Calculated properties

We ran PET-OMat-S (machine-learned potential) on HfGeSi4N8 (space group Pm) (remark: without LO-TO splitting) and found that its top zone-centre optical mode is 1046 cm⁻¹.

We ran PBEsol on CdZrO3 (space group R3c) (remark: without LO-TO splitting) and found that its top zone-centre optical mode is 739 cm⁻¹.

When L10 PtZn (space group P4/mmm) (+1% biaxial strain in the (001) plane, other dimensions held) is calculated with PBE (remark: without LO-TO splitting), the top zone-centre optical mode is 181 cm⁻¹.

When Y₂MnCrO₆ (yttrium manganese chromium oxide) (space group P6̄m2, #187) is calculated with MACE-MPA-0 (machine-learned potential) (remark: without LO-TO splitting), the top zone-centre optical mode is 704 cm⁻¹.

We ran MACE-MPA-0 (machine-learned potential) on Sr₂ScNbO₆ (strontium scandium niobium oxide) (space group Amm2, #38) (remark: without LO-TO splitting) and found that its top zone-centre optical mode is 764 cm⁻¹.

When ordered AlTe₀.₅Se₀.₅ (space group R3m, #160) is calculated with PBE+D3(BJ) (remark: without LO-TO splitting), the top zone-centre optical mode is 446 cm⁻¹.

We ran MACE-MPA-0+D3(BJ) (machine-learned potential) on Mg2TiGeO6 (space group R3) (remark: without LO-TO splitting) and found that its top zone-centre optical mode is 701 cm⁻¹.

We ran MACE-MPA-0 (machine-learned potential) on Ba2ZrTiO6 (space group Fm-3m) (remark: without LO-TO splitting) and found that its top zone-centre optical mode is 737 cm⁻¹.

We ran PET-MAD-S 1.6 (machine-learned potential) on In5PAs2Sb2 (space group R3m) (remark: without LO-TO splitting) and found that its top zone-centre optical mode is 310 cm⁻¹.

We ran PBE on ordered W₀.₅Mo₀.₅O₃ (space group P4/mmm, #123) (at 6 GPa) (remark: without LO-TO splitting) and found that its top zone-centre optical mode is 1012 cm⁻¹.

When GaSnTe2 (space group P4/mmm) is calculated with PBEsol (remark: without LO-TO splitting), the top zone-centre optical mode is 103 cm⁻¹.

We ran r2SCAN on ordered SnZr₀.₅Ti₀.₅O₃ (space group Pmm2, #25) (remark: without LO-TO splitting) and found that its top zone-centre optical mode is 793 cm⁻¹.

When GeSi₂ (space group I4̄m2, #119) is calculated with GFN1-xTB (tight binding) (remark: without LO-TO splitting), the top zone-centre optical mode is 433 cm⁻¹.

We ran LDA on TiSiN₂O (space group Cc, #9) (remark: without LO-TO splitting) and found that its top zone-centre optical mode is 968 cm⁻¹.

We ran MACE-MPA-0 (machine-learned potential) on intermetallic Fe₅Co₂Pd₂Ni (space group Amm2, #38) (remark: without LO-TO splitting) and found that its top zone-centre optical mode is 272 cm⁻¹.

When ScPb₂TaO₆ (scandium lead tantalum oxide) (space group Pmm2, #25) is calculated with SevenNet-0 (machine-learned potential) (remark: without LO-TO splitting), the top zone-centre optical mode is 718 cm⁻¹. When ScPb2TaO6 (Fm-3m) is measured, the highest zone-centre phonon is 830 cm⁻¹ (Raman scattering).

When ordered Hf₀.₅Zr₀.₅O₂ (space group Cmmm, #65) (+3% uniaxial strain along [100]) is calculated with PBEsol (remark: without LO-TO splitting), the top zone-centre optical mode is 761 cm⁻¹.

We ran PBEsol on CoO (cobalt oxide) (space group P4₂/mmc, #131) (remark: without LO-TO splitting) and found that its top zone-centre optical mode is 621 cm⁻¹. When CoO (Fm-3m) is measured, the highest zone-centre phonon is 335.2 cm⁻¹ (295 K, infrared reflectivity).

We ran Tersoff (force field) on 4H-SiC (+2% uniaxial strain along [11-20], other dimensions held) (remark: without LO-TO splitting) and found that its top zone-centre optical mode is 959 cm⁻¹. Experimentally, unstrained SiC (3-layer polytype, F-43m) has a highest zone-centre phonon of 795 cm⁻¹ (Raman).

We ran PBEsol on LaYS₃ (lanthanum yttrium sulfide) (space group P3m1, #156) (-0.5% uniaxial strain along [11-20]) (remark: without LO-TO splitting) and found that its top zone-centre optical mode is 290 cm⁻¹.

When PbZrO₂Se (space group P4/mmm, #123) (at 7.5 GPa) is calculated with MACE-MPA-0 (machine-learned potential) (remark: without LO-TO splitting), the top zone-centre optical mode is 443 cm⁻¹.

When GeSc₂Se₂Te₂ (space group Imm2, #44) is calculated with PET-OMat-S (machine-learned potential) (remark: without LO-TO splitting), the top zone-centre optical mode is 238 cm⁻¹.

We ran PET-OMat-S (machine-learned potential) on GeInSbTe4 (space group I-4m2) (remark: without LO-TO splitting) and found that its top zone-centre optical mode is 152 cm⁻¹.

When Ag2Sb8O21 (space group C2/m) is calculated with SevenNet-l3i5 (machine-learned potential) (remark: without LO-TO splitting), the top zone-centre optical mode is 883 cm⁻¹.